Simulation summary

Formula; Space group; System; Theory; Remark; Magnetic moment [μ_B/atom]; measured
hexagonal CrMoB4; P6/mmm; -; HSEsol; -; 0.38; -
CoPtCu6; P-6m2; on the lattice of CoPtNi6; r²SCAN+rVV10; -; 0.21; -
monoclinic FeCoC; P2/m; up-down-up-down spin configuration; WC; -; 0.00; -
monoclinic HfZr2VTe8; C2/m; -; LDA; -; 0.12; -
tetragonal CrHfPt6; P4/mmm; -; LDA; -; 0.34; -
tetragonal MnCuCo4Sn2; P4/mmm; (001)-plane biaxial strain: +1.5%, cell clamped out of plane; HSE06; doubtful: it relaxed to a cell whose proportions differ from the given one's by over 8%; 1.38; -
tetragonal SmMn2Sn2; I4/mmm; -; HISS; -; 1.21; -
orthorhombic Rb2MnBr4; Fmmm; +1% [001] uniaxial strain; r²SCAN; -; 0.00; -
tetragonal FeNiLi2; P4mm; -; optPBE-vdW; -; 0.71; -
orthorhombic MnCoB2; Pmc2_1; at a pressure of 2 GPa; PBEsol; -; 0.48; Co0.5Mn0.5B (alloy, Pnma) at ambient pressure: saturation moment per atom 0.4245 μB (VSM)
orthorhombic Co6Pd2Sn3Sb; Pmm2; -; vdW-DF-cx; -; 0.39; -
W2MnPtNi2; P4mm; -1.6% biaxial strain in the (100) plane; r²SCAN; -; 0.00; -